Calculated properties

CsCl-type MgRh(110), thickness t = 6.6 Å by rVV10 => E_vac − EF 4.58 eV
Mo₄SSe₃Te₄ (Pm), neutral V_Se (site 3 of 3), 24 atoms/cell by r2SCAN+rVV10 => calculated highest occupied to lowest unoccupied eigenvalue gap 0.000 eV
orthorhombic GeS (Pnma), sheet, 3 layers by HSE06@PBE => electron affinity χ 3.26 eV [measured: GeS (Pnma): electron affinity 4.11 eV (photoemission ionisation energy minus band gap)]
Cs₂Se₃(100) (Cmc2₁), thickness t = 12.2 Å by GGA-PBE => E_vac − E_VBM 4.41 eV
HfSSe (P2/m), sheet, 2 layers by PBE+D3(BJ) => average distance from each atom to its closest neighbor 2.586 Å, thickness excluding van der Waals radii 9.248 Å, average spacing between neighboring layers 5.987 Å
TiGaSb (Fdd2) by rev-vdW-DF2 => electronic density of states near the Fermi level (within about 0.2 eV) 0.387 states/eV per atom
Sn₃SeTe₂ (P3̄m1) by GGA-PBEsol => calculated highest occupied to lowest unoccupied eigenvalue gap 0.060 eV
β-lithium arsenate, Cl_O (site 3 of 3), substituted fraction x = 1/16 by PBE+D3 => cell spin magnetic moment 1 μB, maximum site-projected spin moment 0.436 μB
B20 manganese monosilicide(001), thickness t = 11.2 Å by r²SCAN => electronic density of states near the Fermi level (within about 0.2 eV) 0.570 states/eV per atom, spin polarisation in the vicinity of the Fermi level 4.77 %, maximum site-projected spin moment 3.037 μB
Zr₂GeSi₃N₈ (Pm) by GGA-PBE => calculated band gap 2.14 eV
BAlSb2 (R3m, rhombohedral), Zn at the B position, 1 in 7 by r2SCAN+SOC => electronic density of states near the Fermi level (within about 0.4 eV) 0.113 states/eV per atom
lanthanum oxide (La₂O₃) (C2/m), Cl_O (4-fold site), -2.4% (101̄0) epitaxial strain, dopant fraction 1/24 by MACE-MPA-0 (machine-learned potential) => substitution energy E_sub 3.05 eV